Calculated properties

In the lab, Rb2AgVS4 (Fddd) shows a volume of 28.16 Å³/atom (diffraction). Within DFT-PBE, Rb<sub>2</sub>AgVS<sub>4</sub> (Fddd) is found to have an average volume per atom of 29.8 Å³ per atom.

Experimentally, NaBeAs (P63/mmc) has a volume of 18.85 Å³/atom (diffraction). Within DFT-HSE06, NaBeAs (P6<sub>3</sub>/mmc) is found to have an average volume per atom of 18.7 Å³ per atom.

SrCuP (P6<sub>3</sub>/mmc) was studied in DFT-PBEsol, where its average volume per atom equals 20.1 Å³ per atom.

BaTm<sub>2</sub>O<sub>4</sub> (Cmcm) was studied in DFT-PBE, where its average volume per atom equals 15.4 Å³ per atom.

ZnCo<sub>2</sub>O<sub>3</sub> (Cc) was studied in PBE+U, where its average volume per atom equals 12.3 Å³ per atom.

Experiment gives Cs2Be2O(P2O7) (Pnma) a volume of 14.15 Å³/atom (diffraction). Within r2SCAN+rVV10, Cs<sub>2</sub>Be<sub>2</sub>O(P<sub>2</sub>O<sub>7</sub>) (C2/m) is found to have an average volume per atom of 14.1 Å³ per atom.

CoFeF<sub>7</sub> (Imma) was studied in r2SCAN+U, where its average volume per atom equals 13.5 Å³ per atom.

cubic VNiRb2Cl6 (Fm-3m) was studied in DFT-PBE, where its average volume per atom equals 24.4 Å³ per atom.

Within r2SCAN+U, La<sub>2</sub>MnGeO<sub>6</sub> (Fm-3m) is found to have an average volume per atom of 12.1 Å³ per atom.

Within r2SCAN+rVV10, Tl<sub>2</sub>Sb<sub>2</sub>S (R3m) is found to have an average volume per atom of 31.0 Å³ per atom.

LiVCl3 (P6322) was studied in DFT-HSE06, where its average volume per atom equals 20.5 Å³ per atom.

Within r2SCAN+U, Mn2CrVO8 (Immm) is found to have an average volume per atom of 9.5 Å³ per atom.

V<sub>5</sub>Ge<sub>3</sub>C (P6<sub>3</sub>/mcm) was studied in DFT-r2SCAN, where its average volume per atom equals 12.7 Å³ per atom.

Ir<sub>2</sub>BeSi (Fm-3m) was studied in DFT (LDA), where its average volume per atom equals 11.6 Å³ per atom.

cubic rubidium lead trichloride was studied in DFT-PBE, where its average volume per atom equals 37.2 Å³ per atom.

Within DFT-PBE, LiMg2MnO4 (C2/m) is found to have an average volume per atom of 9.2 Å³ per atom.

NaCuZrSe<sub>3</sub> (Cmcm) was studied in DFT-PBE, where its average volume per atom equals 22.5 Å³ per atom.

HfI<sub>2</sub>Br<sub>2</sub> (P2/c) was studied in r2SCAN+rVV10, where its average volume per atom equals 36.5 Å³ per atom.

Within r2SCAN+rVV10, SrAuP (P6<sub>3</sub>/mmc) is found to have an average volume per atom of 22.8 Å³ per atom.

ScCoNiH<sub>6</sub> (P-6m2) was studied in DFT-r2SCAN, where its average volume per atom equals 6.8 Å³ per atom.

K<sub>5</sub>BiO<sub>4</sub> (Cm) was studied in DFT-r2SCAN, where its average volume per atom equals 22.8 Å³ per atom.

Measurements on SrZn2 (Imma) find a volume of 24.28 Å³/atom (diffraction). Within DFT-r2SCAN, SrZn<sub>2</sub> (I4<sub>1</sub>/amd) is found to have an average volume per atom of 25.3 Å³ per atom.

NbV<sub>2</sub> (Fd-3m) was studied in DFT-PBE, where its average volume per atom equals 15.2 Å³ per atom.

Nb<sub>4</sub>TcSi<sub>3</sub> (I4/mcm) was studied in DFT-r2SCAN, where its average volume per atom equals 15.5 Å³ per atom.